Computed values

compound & symmetry & case & functional & theoretical band gap [eV] & lab value \\
\hline
InGa4AlN6 & Cm & +2% biaxial strain in the (010) plane & HSE06@PBE & 2.43 & - \\
tetragonal lead metastannate & P4mm & constrained to the PbTiO$_3$ lattice & GW (G₀W₀@LDA) & 3.56 & unstrained PbSnO3 (Fd-3m): band gap = 2.8 eV (powder, UV-vis diffuse reflectance) \\
molybdic oxide & - & two-dimensional (2D) nanosheet, uniaxial strain of -1% in the sheet plane, transverse to the shortest primitive vector & HSE03 & 2.65 & - \\
orthorhombic B$_4$CdGa & Pmmm & - & DFT-LDA & 0.00 & - \\
CdSnO2 & P4mm & at 2 GPa & HSE06@PBE & 0.85 & - \\
tetragonal tungstic oxide & P-42$_1$m & - & PBE0@PBE & 3.38 & WO3 (P21/c): band gap = 2.7 eV (indirect) \\
orthorhombic Au$_2$P$_2$Pb & Cmcm & - & DFT (PBEsol) & 0.00 & - \\
rhombohedral Al$_2$AsP & R3m & +0.75% isotropic strain within the (11-20) plane & HSE06@PBE & 1.99 & - \\
Ga5Al2PAs6 & R3m & - & SCAN & 1.09 & - \\
trigonal MgPbSSe & P3m1 & at a pressure of 2 GPa & HSE06@PBE & 1.66 & - \\
trigonal AsIn$_6$N$_3$P$_2$ & P3m1 & - & hybrid DFT (HSE06) & 0.00 & - \\
cubic AuCu$_2$Sn & F-43m & - & RPBE & 0.00 & - \\
rhombohedral AsCd$_2$Cl & R-3m & - & DFT (PBEsol) & 0.00 & - \\
MoTe2 & - & sheet, +0.5% biaxial strain in its plane & PBE+SOC & 1.04 & - \\
orthorhombic Ag$_3$Pt & Cmmm & - & PW91 & 0.00 & - \\
cubic AgNbRu$_2$ & Fm-3m & - & DFT-LDA & 0.00 & - \\
BiSbSeTe$_2$ & - & two-dimensional (2D) nanosheet, uniaxial strain of +1.6% in the sheet plane, transverse to the shortest primitive vector & RPBE+D3 & 0.71 & - \\
orthorhombic CaF$_4$Mg & Cmc2$_1$ & at a pressure of 8 GPa & HSE06@PBE & 9.32 & - \\
rhombohedral Ba$_4$HfO$_6$ & R-3c & +1% biaxial strain in (0001), no Poisson relaxation & PW91 & 3.02 & - \\
CdCl2-type nickel dichloride & - & - & r2SCAN+rVV10 & 2.13 & band gap = 4.7 eV \\
TlAlO2 & Fd-3m & - & PW91 & 2.16 & - \\
cubic Al$_3$GaN$_4$ & Pm-3m & - & GW (G₀W₀@PBEsol) & 3.39 & Al3GaN4 (alloy, P63mc): band gap = 5.2 eV (film, doped, 295 K, photoluminescence) \\
monoclinic GeO$_8$Si$_3$ & C2 & uniaxially strained by -1.5% along [010], zero transverse strain & HSE06@PBE & 6.75 & - \\
ClScTe & - & two-dimensional (2D) nanosheet, uniaxial strain of +2.4% in the sheet plane, transverse to the shortest primitive vector & hybrid DFT (HSE06) & 3.02 & - \\